According to r²SCAN, Al1 Fe2 in I4/mmm, #139 has a formation energy from the elements of -0.20 eV atom⁻¹. According to PBEsol+D3(BJ), Ge on the O site (GeO) in wurtzite beryllium oxide in P6₃mc, #186 (on 1 of 24 sublattice sites) has a total spin moment per cell of 2 Bohr magnetons and a maximum site-projected spin moment of 0.273 Bohr magnetons. According to r2SCAN+rVV10+SOC, I4 Na2 Pb1 in Cmmm, #65 has a formation energy from the elements of -1.34 eV atom⁻¹. At the GGA-PBEsol level, Cu1 Sc1 Y1(100) in P4/nmm, #129 (film 11.1 angstroms in thickness) shows a D(E) averaged from about 0.2 eV below to about 0.2 eV above EF of 1.352 states/eV per atom. According to rVV10, Ir1 O3 Sr1 in P6₃mc, #186 has a computed electronic band gap of 0.00 eV. Experimentally, Ir1 O3 Sr1 (Pnma) has a band gap of 0 eV (a metal, no gap). According to PET-OMAD-S (machine-learned potential), Cd2 Pb1 S1 Se3 Zn1 in Pm, #6 has a shear modulus (VRH average) of 7.14 GPa, a Young's modulus (Voigt–Reuss–Hill average) of 20.18 GPa, a highest zone-center phonon frequency of the computed cell of 264.3 cm-1, a ν (Hill average) of 0.413, a vL (polycrystal) of 2.862 km s⁻¹ and a transverse sound velocity vt of the polycrystalline aggregate of 1.102 km s⁻¹. According to r²SCAN, Hf on the Sr site (HfSr) in Ba1 Pd1 Sr2 in Cmcm, #63 (on 1 of 12 sublattice sites) has an average distance from the impurity site to the 2 nearest atoms of 2.577 Å and a relative change in volume per atom of -0.224 %. At the HSEsol level, Br1 Cs2 N3(100) in P4/mbm, #127 (film 6.3 angstroms in thickness) shows an ionization potential of 5.81 eV. At the mBEEF level, La2 Mg3 Pd2(100) in C2/m, #12 (film 4.8 angstroms in thickness) (remark: doubtful: it includes the strain energy of another functional's geometry) shows a surface formation energy of 0.90 J m⁻². According to HSE06, Te on the Br site (TeBr) (next to 3 Mn) in a sheet of Br6 Mn2 Pb1 (on 1 of 18 sublattice sites) has an electron affinity (EA) of 5.48 eV. According to optB88-vdW, AgAl3As2Se2 in P-4m2 (remark: doubtful: it includes the strain energy of another functional's geometry) has a formation energy from the elements of -0.59 eV atom⁻¹. According to r²SCAN, a (100) film of Ga1 In1 N3 Y1 (approximately 11 Å thick, indexed in the unit cell of the ordered structure) has an ionization potential of 5.87 eV. According to GGA-PBEsol, neutral interstitial H (Hᵢ) in Al1 As1 In2 N2 in P3m1, #156 (supercell size: 24 atoms, reference: pure elements) has a formation enthalpy of 0.56 eV. According to PET-OMat-S (machine-learned potential), Al on the Ga site (AlGa) in Ga2 Mn3 Si1 Tb3 in P31m, #157 (on 1 of 6 sublattice sites) has a substitutional energy of 0.60 eV. At the r²SCAN level, a neutral S monovacancy (VS) (site 2 of 8) in ordered Mg₀.₂₅Hg₀.₁₂₅Zn₀.₆₂₅S in P3m1, #156 (supercell of 64 atoms) shows an average displacement of first-nearest-neighbor atoms away from the defect site of -0.215 Å and a maximum atomic displacement in the host lattice of 1.479 Å. At the GGA-PBEsol level, Pt3Al in P4/mbm shows a D(E) averaged from about 0.4 eV below to about 0.4 eV above EF of 0.530 states/eV per atom. At the HSE06 level, a neutral Sn antisite on the Hg site (SnHg) in Cu2 Hg1 S2 Se2 Sn1 in C2, #5 (supercell size: 32 atoms, reference: pure elements) (remark: doubtful: it includes the strain energy of another functional's geometry) shows a formation enthalpy of 0.68 eV. According to HSE06, Ca2 O1 S1 in Pmmn, #59 has a cell length a of 3.845 Å, a unit-cell edge length b of 4.570 Å, a c lattice constant of 8.778 Å, a mass per unit volume of 2.761 g cm⁻³, a mean distance to the closest neighbouring atom of 2.415 Å and a mean nearest-neighbour distance of Ca of 2.278 Å. At the r²SCAN level, K on the Sr site (KSr) (site 2 of 2) in Cu1 Si1 Sr2 in R3m, #160 (on 1 of 26 sublattice sites) shows a D(E) averaged from about 0.4 eV below to about 0.4 eV above EF of 0.587 states/eV per atom. At the HSE06 level, Ru substituting for Ti in L12 TiPt3 in Pm-3m (1 in 8) (remark: doubtful) shows a substitutional energy of 3.62 eV. At the HSE06 level, Ca4Mg in I4/m shows a D(E) averaged from about 0.4 eV below to about 0.4 eV above EF of 0.855 states/eV per atom. According to OFR2, a neutral Al antisite on the Ti site (AlTi) (next to 4 Al, 6 Nb and 4 Ti) in Al2 Nb2 Ti3 in R3̄m, #166 (supercell of 28 atoms) has a D(E) averaged from about 0.4 eV below to about 0.4 eV above EF of 0.953 states/eV per atom. According to HSEsol, Hf3 S5 Se6 Te1 Ti3 in P31m, #157 (dopant pair: middle) (remark: doubtful: it includes the strain energy of another functional's geometry) has a defect–defect interaction energy (negative if attractive) of -0.484 eV. At the GGA-PBEsol level, a neutral Rb monovacancy (VRb) in Cl3 I1 Pd1 Rb2 in Amm2, #38 (supercell size: 28 atoms, reference: pure elements) shows a formation enthalpy of 4.06 eV.